First-principles data

cubic CaMgAgY (space group F-43m, No. 216) / r2SCAN / volume 26.3 Å³ per atom
Mg2LaAs2 (space group P-3m1) / PET-OMAD-S (machine-learned potential) / volume 23.7 Å³ per atom
AgCNS (space group C2/c), at 16 GPa / r2SCAN / volume 13.3 Å³ per atom [experimental value: AgCNS (C2/c) at ambient pressure: volume 17.71 Å³/atom (diffraction)]
Cd4Se3Te (space group Pmm2) / PET-OMat-S (machine-learned potential) / volume 31.4 Å³ per atom
monoclinic Ga3AlN3Sb (space group Cm, No. 8), (001) plane strained biaxially by -2.4% / BEEF-vdW / volume 14.9 Å³ per atom
trigonal Na2ThAs2 (space group P-3m1, No. 164), (11-20) plane strained biaxially by -1.2% / PET-OMat-S (machine-learned potential) / volume 26.3 Å³ per atom
rhombohedral V2CGa (space group R-3m, No. 166) / optB86b-vdW / volume 11.9 Å³ per atom
SrTiPt2Ga (space group I-4m2) / PET-OMAD-S (machine-learned potential) / volume 19.7 Å³ per atom